Calculated properties

La4PdCuO8 (space group C2/m)
functional: MACE-MPA-0 (machine-learned potential)
volume: 15.5 Å³/atom

Ni8GeSi3 (space group Imm2), at 6 GPa
functional: GFN1-xTB (tight binding)
volume: 11.7 Å³/atom

HfWO₅ (space group #107)
functional: DFT (PBE)
volume: 19.6 Å³/atom

Mg2ScPO2 (space group I4/mmm), at 16 GPa
functional: r2SCAN meta-GGA
volume: 12.2 Å³/atom

KZnSb (space group #186)
functional: DFT (PBEsol)
volume: 34.4 Å³/atom
expt.: KZnSb (P63/mmc): volume 31.24 Å³/atom (diffraction)

TiSiO4 (space group F-43m)
functional: MS2
volume: 20.8 Å³/atom

Mn₂Pd₃Ni₃ (space group #115)
functional: DFT-LDA
volume: 12.1 Å³/atom

rock-salt HfC (space group Fm-3m), +1% biaxial strain in the (110) plane
functional: DFT (PBE)
volume: 12.8 Å³/atom